Computed values

TaTi5Pt2 (P-4m2, no. 115); EAM (force field); elastic constant C44 14.07 GPa; Poisson's ratio (Hill average) 0.395; longitudinal speed of sound in a polycrystal 4.354 km/s; transverse speed of sound in a polycrystal 1.815 km/s; elastic Debye temperature 236.1 K
In2AlGaSe4 (P1, no. 1); PET-OMAD-S (machine-learned potential); formation energy -0.5 eV/atom
Ga4Al3InAs6Bi2 (Cm, no. 8); DFT-HSE06; mean distance from the Bi site to its 4 nearest neighbours 2.672 Å
ZrSiC2 (P3m1), +1.5% biaxial strain in the (0001) plane, other dimensions held; DFT-r2SCAN; electron effective mass 0.35 m_e
Zr5TaRu8Ga2 (P2/m), +2.4% biaxial strain in the (100) plane, other dimensions held; DFT-HSE06; calculated band gap 0.0 eV
AgInTe2 (silver indium ditelluride) (Pmc21, no. 26); DFT-PBEsol; volume 33 Å³/atom [experiment: AgInTe2 (I-42d): volume = 33.02 Å³/atom (diffraction)]
Ni9ZnSb2 (I4/mmm), I4/mmm order with 56% unlike pairs; PET-OMat-S (machine-learned potential); formation energy -0.1 eV/atom
MnPt4Pd3 (I4/mmm, no. 139); revTPSS; calculated band gap 0.0 eV
PdGe4 (Ccce, no. 68); DFT (LDA) (remark: doubtful: it includes the strain energy of another functional's geometry); formation energy -0.1 eV/atom
CsScMnBr6 (P312, no. 149); DFT-r2SCAN; volume 38 Å³/atom
Rh4Fe (R-3m), at 4 GPa; DFT-PBEsol (remark: doubtful); magnetic moment 0.5 μB/atom
FeCo9Zn2 (P4/mmm, no. 123); DFT-r2SCAN; magnetic moment 1.5 μB/atom
Al8P7As (Fmm2, no. 42); DFT-r2SCAN; hole mass (harmonic mean over directions) 0.355 m_e; shear modulus (Hill average) 51.29 GPa; Young's modulus (Hill average) 129.1 GPa; Poisson's ratio (Hill average) 0.259; Vickers hardness (empirical estimate) 7.745 GPa
TaCu6Al5 (Cmmm, no. 65); r2SCAN+SOC; density of states within about 0.4 eV of the Fermi level 0.362 states/eV per atom
Ca4Mg2As2BiSb (Cm), -0.5% uniaxial strain along [001]; DFT-r2SCAN; volume 28 Å³/atom
AlGeTe3 (P-31m, no. 162); r2SCAN+D3(BJ); lattice constant a 6.925 Å; lattice constant c 7.161 Å; density 5.388 g/cm³; mean distance to the nearest neighbour 2.590 Å
Cu2MnHfS4 (I-42m), +1% biaxial strain in the (010) plane; DFT-HSE06; magnetic moment 0.0 μB/atom
CaCdZn2O4 (P3m1, no. 156); DFT-r2SCAN; hole mass (harmonic mean over directions) 1.673 m_e
Mn3S2Te (P63mc, no. 186), fixed Mg3S2Te cell; DFT-r2SCAN; magnetic moment 2.5 μB/atom
GeInSbTe4 (Cm, no. 8); DFT (LDA); density of states within about 0.4 eV of the Fermi level 0.260 states/eV per atom
CrPt (Pmma); BEEF-vdW; magnetic moment 0.0 μB/atom
BeZn4S3Se2 (R3m, no. 160); DFT-r2SCAN; volume 20 Å³/atom
Co4PtFe4 (I4/mmm, no. 139); MACE-MPA-0 (machine-learned potential); volume 12 Å³/atom
Ge4STe3 (R3m, no. 160); DFT-HSE06 (remark: doubtful); calculated band gap 0.2 eV